First-principles data

We ran DFT-r2SCAN on hexagonal ScInN2 (space group P-6m2) and found that its volume per atom is 14.1 Å3/atom.
When tetragonal SrCaNi2H6 (space group P4/nmm) is calculated with DFT-r2SCAN, the volume per atom is 9.3 Å3/atom.
We ran DFT-r2SCAN on trigonal CaZn2Si4As6 (space group P3) and found that its volume per atom is 24.4 Å3/atom.
We ran r2SCAN+rVV10 on MgBeSe2 (space group Pna21) and found that its volume per atom is 21.2 Å3/atom.
We ran DFT-r2SCAN on monoclinic RaIn4Se7 (space group Pc) and found that its volume per atom is 31.4 Å3/atom.
We ran r2SCAN+rVV10 on tetragonal SrZnSbAs (space group I4/mmm) and found that its volume per atom is 24.9 Å3/atom.
When tetragonal Rh2Zn3 (space group I4/mmm) is calculated with DFT-r2SCAN, the volume per atom is 13.4 Å3/atom.
When Lu2Zn5Hf5F36 (space group P-1) is calculated with PBE0, the volume per atom is 18.3 Å3/atom.
When cubic LiWAs (space group F-43m) (nonmagnetic calculation) is calculated with r2SCAN+rVV10, the volume per atom is 16.2 Å3/atom.
We ran r2SCAN+rVV10 on Hg3Re8Se16 (space group P-1) and found that its volume per atom is 22.7 Å3/atom.
We ran optB86b-vdW on hexagonal Tl2S3 (thallium(III) sulfide) (space group P6_3mc) and found that its volume per atom is 23.5 Å3/atom.
As measured, Ca4PtO6 (R-3c) has a volume of 12.87 Å³/atom (296 K, diffraction). When rhombohedral Ca4PtO6 (space group R-3c) is calculated with DFT-r2SCAN, the volume per atom is 12.8 Å3/atom.
When rhombohedral CuZnSe2 (space group R3m) is calculated with DFT-PBEsol, the volume per atom is 20.9 Å3/atom.
When hexagonal TiBeSi (space group P6_3/mmc) is calculated with DFT-r2SCAN, the volume per atom is 12.6 Å3/atom.
When monoclinic Tm3O4F (space group C2/c) is calculated with DFT-r2SCAN, the volume per atom is 13.4 Å3/atom.
We ran r2SCAN+rVV10 on cubic CaPt3S4 (space group Pm-3n) and found that its volume per atom is 18.0 Å3/atom.
We ran r2SCAN+U on orthorhombic AlVO4 (aluminium vanadate) (space group Cmcm) and found that its volume per atom is 10.8 Å3/atom.
When HgInGaTe4 (space group P212121) is calculated with r2SCAN+rVV10, the volume per atom is 33.2 Å3/atom.
We ran DFT-r2SCAN on rhombohedral CaGa2AlON3 (space group R3m) and found that its volume per atom is 11.8 Å3/atom.
We ran DFT-r2SCAN on Ag2TaNbO6 (space group R3) and found that its volume per atom is 12.2 Å3/atom.
When cubic VRu3C (space group Pm-3m) is calculated with DFT-r2SCAN, the volume per atom is 12.6 Å3/atom.
When orthorhombic GeMoO4 (space group Cmmm) is calculated with r2SCAN+U, the volume per atom is 10.4 Å3/atom.
When KFe2SbO6 (space group R-3) is calculated with r2SCAN+U, the volume per atom is 15.4 Å3/atom.
When rhombohedral Mg3InAsSe3 (space group R3m) is calculated with DFT-r2SCAN, the volume per atom is 27.0 Å3/atom.
We ran DFT-r2SCAN on orthorhombic Sc3Pd (space group Cmcm) and found that its volume per atom is 21.9 Å3/atom.
We ran DFT-r2SCAN on orthorhombic Li2CuVSe2S2 (space group Cmm2) and found that its volume per atom is 24.8 Å3/atom.
We ran r2SCAN+U on tetragonal Mg3TiO4 (space group I4/mmm) and found that its volume per atom is 9.8 Å3/atom.
We ran DFT-r2SCAN on monoclinic SrTa2Si4O14 (space group Pc) and found that its volume per atom is 14.2 Å3/atom.
We ran DFT-r2SCAN on rhombohedral NiIrO3 (space group R-3) and found that its volume per atom is 10.3 Å3/atom.
When Ge3SiO8 (space group Cmmm) is calculated with HSEsol, the volume per atom is 8.7 Å3/atom.
When Zr7TaN8 (space group Fm-3m) is calculated with DFT-r2SCAN, the volume per atom is 11.8 Å3/atom.
When tetragonal YAu2Be2 (space group P4/nmm) is calculated with DFT-PBEsol, the volume per atom is 15.9 Å3/atom.